{"formula": "wurtzite MgS", "xc": "r2SCAN", "principal EFG component Vzz at the Mg site [×10²¹ V/m²]": 0.147, "quadrupole asymmetry parameter for magnesium": 0.00, "unsigned quadrupole coupling constant (QCC) of Mg [MHz]": 0.707, "highest pure quadrupole resonance frequency of magnesium [MHz]": 0.212, "principal EFG component Vzz at the S site [×10²¹ V/m²]": -0.154, "quadrupole asymmetry parameter for sulfur": 0.00}
{"formula": "monoclinic C14H16BrNO4", "sg": "P21, monoclinic", "xc": "r2SCAN+rVV10", "principal EFG component Vzz at the N site [×10²¹ V/m²]": -4.80, "quadrupole asymmetry parameter for nitrogen": 0.80, "unsigned quadrupole coupling constant (QCC) of N [MHz]": 2.37, "highest pure quadrupole resonance frequency of nitrogen [MHz]": 2.26, "principal EFG component Vzz at the Br site [×10²¹ V/m²]": 73.3, "quadrupole asymmetry parameter for bromine": 0.06}
{"formula": "YSc2Ru", "sg": "Immm", "xc": "r2SCAN", "reflectance at 450 nm [%]": 48, "reflectance at 550 nm [%]": 48, "reflectance at 633 nm [%]": 46, "reflectance at 650 nm [%]": 47}
{"formula": "tetragonal Ca12Rh5", "sg": "I4/m, tetragonal", "xc": "r2SCAN", "ωp [eV]": 2.21, "square root of the mean-square Fermi velocity [×10⁵ m/s]": 3.87, "product of electrical resistivity ρ and carrier mean free path λ [×10⁻¹⁶ Ω m²]": 40.6, "minimum unscreened plasma frequency [eV]": 2.10, "largest principal plasma frequency [eV]": 2.41, "ρ0λ along the best axis [×10⁻¹⁶ Ω m²]": 34.0}
{"formula": "monoclinic Au4InSb", "sg": "Cm, monoclinic", "xc": "r2SCAN", "mean Bader basin volume V_Bader of Au [Å³]": 22.7, "mean Bader basin volume V_Bader of In [Å³]": 18.4, "mean Bader basin volume V_Bader of Sb [Å³]": 23.5}
{"formula": "monoclinic BiMn2I8", "sg": "C2/m, monoclinic", "xc": "r2SCAN+U+rVV10", "mean Bader basin volume V_Bader of Bi [Å³]": 24.5, "mean Bader basin volume V_Bader of Mn [Å³]": 16.3, "mean Bader basin volume V_Bader of I [Å³]": 51.2}
{"formula": "tetragonal AgCuAsO4", "sg": "I-4, tetragonal", "xc": "r2SCAN", "K0 [GPa]": 68}
{"formula": "K3Ni2O4", "sg": "P21/m", "xc": "r2SCAN+U", "mean atomic volume [A^3/atom]": 15.9, "observed": "K3Ni2O4 (Cmcm): volume 16.02 Å³/atom (diffraction)"}
{"formula": "orthorhombic Ba2SiO4", "sg": "Pnma", "xc": "r2SCAN", "effective mass of holes in the a direction [m_0]": 1.6, "b-axis hole mass mh,b [m_0]": 9.2, "m*h,∥c [m_0]": 23}
{"formula": "monoclinic MnCl3", "sg": "C2/c, monoclinic", "xc": "HSE06", "largest absolute integrated magnetization in any Mn atomic sphere [μ_B]": 3.70}
{"formula": "InTiTe2", "sg": "P-3m1", "xc": "r2SCAN+rVV10", "first-neighbor distance r(Ti–Te) [Å]": 2.81, "first-neighbor distance r(In–Te) [Å]": 3.39}
{"formula": "orthorhombic BaEr2ZnO5", "sg": "Pnma, orthorhombic", "xc": "r2SCAN", "unsigned quadrupole coupling constant (QCC) of Zn [MHz]": 14.3, "highest pure quadrupole resonance frequency of zinc [MHz]": 4.28}
{"formula": "orthorhombic Ca4Au3Al", "sg": "Pmm2, orthorhombic", "xc": "r2SCAN", "44 component of the elastic stiffness tensor in Voigt notation [GPa]": 23.3, "55 component of the elastic stiffness tensor in Voigt notation [GPa]": 17.4, "66 component of the elastic stiffness tensor in Voigt notation [GPa]": 28.6}
{"formula": "orthorhombic NaNd2CuS4", "sg": "Cmcm, orthorhombic", "xc": "r2SCAN", "E_f [eV per atom]": -1.81}
{"formula": "orthorhombic La8Ga2Al", "sg": "Immm, orthorhombic", "xc": "r2SCAN", "4p-projected electron count per Ga site in the occupied bands": 2.1, "barycentre of the filled part of the Ga 4p band referenced to the Fermi energy [eV]": -1.46, "3p-projected electron count per Al site in the occupied bands": 2.0, "barycentre of the filled part of the Al 3p band referenced to the Fermi energy [eV]": -1.42}
{"formula": "rhombohedral MnZrF6", "sg": "R-3, rhombohedral", "xc": "HSE06", "largest absolute integrated magnetization in any Mn atomic sphere [μ_B]": 4.29}